CuOsSc2 in P4/mmm, No. 123
functional: DFT-PBEsol
ΔHf: -0.4 eV/atom

TaNbAs2P2 in Pm
functional: mBEEF
remark: doubtful: it includes the strain energy of another functional's geometry
ΔHf: -0.6 eV/atom

ZnCoTi2 in P4/mmm, No. 123
functional: PET-OMat-S (machine-learned potential)
ΔHf: -0.3 eV/atom

B6NAs5 in Pmm2
functional: DFT-r2SCAN
ΔHf: 0.0 eV/atom

PtSnS4 in C2/m, No. 12
functional: r2SCAN+rVV10
ΔHf: -0.6 eV/atom

ordered Ta0.5Nb1.5AsBi in Cm, No. 8
functional: DFT-PBEsol
ΔHf: -0.2 eV/atom

Co3RuGe3Si in R3, No. 146
functional: DFT-PBEsol
ΔHf: -0.4 eV/atom

ordered TiS0.8Se1.2 in Cm, No. 8, Cm order with 50% unlike pairs
functional: vdW-DF-C09
remark: doubtful: it includes the strain energy of another functional's geometry
ΔHf: -1.4 eV/atom

SnCdPb2Se4 in Cmmm, No. 65
functional: rMS-RPBEl
remark: doubtful: it includes the strain energy of another functional's geometry
ΔHf: -0.4 eV/atom

ZrMn6GaGe5 in P-6m2
functional: DFT-r2SCAN
remark: doubtful: it includes the strain energy of another functional's geometry
ΔHf: -0.3 eV/atom

ZnCr2C in R-3m, No. 166
functional: vdW-DF
ΔHf: -0.1 eV/atom

Mn2TiP2 in I4/mmm, No. 139
functional: SevenNet-l3i5 (machine-learned potential)
remark: doubtful: it relaxed to a cell whose proportions differ from the given one's by over 8%
ΔHf: -0.8 eV/atom

B2 IrAl in Pm-3m
functional: RPA@PBEsol
remark: doubtful: it includes the strain energy of another functional's geometry
ΔHf: -1.0 eV/atom
experiment: formation enthalpy = -185 kJ/mol (give or take 0.018, by direct synthesis calorimetry)

ordered Cd0.75Zn0.25Se0.75Te0.25 in Pmm2, No. 25
functional: DFT-PBEsol
ΔHf: -0.5 eV/atom

SnAu2In5Sb in Imm2, No. 44
functional: DFT (LDA)
remark: doubtful: it includes the strain energy of another functional's geometry
ΔHf: -0.1 eV/atom

AuNi6Rh in P4/mmm, No. 123
functional: DFT (LDA)
remark: doubtful: it includes the strain energy of another functional's geometry
ΔHf: 0.1 eV/atom

In2O in Imma, No. 74
functional: DFT-PBEsol
ΔHf: -0.5 eV/atom

VTl2SCl5 in I4mm, No. 107
functional: rMS-RPBEl
ΔHf: -0.9 eV/atom

KHBr2 in R-3m
functional: r2SCAN+D3(BJ)
ΔHf: -1.3 eV/atom

PtCu3Al4 in P4/mmm
functional: revTPSS
remark: doubtful: it includes the strain energy of another functional's geometry
ΔHf: -0.4 eV/atom

In2Ga2SeTe3 in Fmm2
functional: PET-MAD-S 1.6 (machine-learned potential)
ΔHf: -0.4 eV/atom

D03 GaFe3
functional: RPA@PBEsol
remark: doubtful: it includes the strain energy of another functional's geometry
ΔHf: -0.1 eV/atom

GaNi9Sc2 in P4/mmm, No. 123
functional: MACE-MPA-0 (machine-learned potential)
ΔHf: -0.4 eV/atom

AlCu3Ni3Ag in R3m, No. 160
functional: rev-vdW-DF2
remark: doubtful: it includes the strain energy of another functional's geometry
ΔHf: -0.1 eV/atom

B2 FeCo in Pm-3m, No. 221
functional: DFT-HSE06
remark: doubtful: it includes the strain energy of another functional's geometry
ΔHf: -0.4 eV/atom

ordered Sn0.375Ge0.25Si0.375 in P3m1, No. 156
functional: SCAN
remark: doubtful: it includes the strain energy of another functional's geometry
ΔHf: 0.2 eV/atom

RuCaBaBO6 in F-43m, No. 216
functional: DFT-r2SCAN
remark: not the ground state
ΔHf: -1.8 eV/atom

Cu3Ga2Sb in P4/mmm
functional: DFT-HSE06
remark: doubtful: it includes the strain energy of another functional's geometry
ΔHf: 0.1 eV/atom

Pt2Ta3 in I4/mmm, No. 139
functional: SCAN
remark: doubtful: it includes the strain energy of another functional's geometry
ΔHf: -0.6 eV/atom

Pb2HfMgO6 in F-43m, No. 216
functional: r2SCAN+rVV10
ΔHf: -1.9 eV/atom

MoNb2ZrGe4 in R-3m, No. 166
functional: DFT-PBEsol
ΔHf: -0.2 eV/atom

CdI2-type SiS2 in P-3m1
functional: RPA@r2SCAN
ΔHf: -0.8 eV/atom
experiment: SiS2 (Ibam): formation enthalpy = -250 kJ/mol (298 K, thermochemical tables)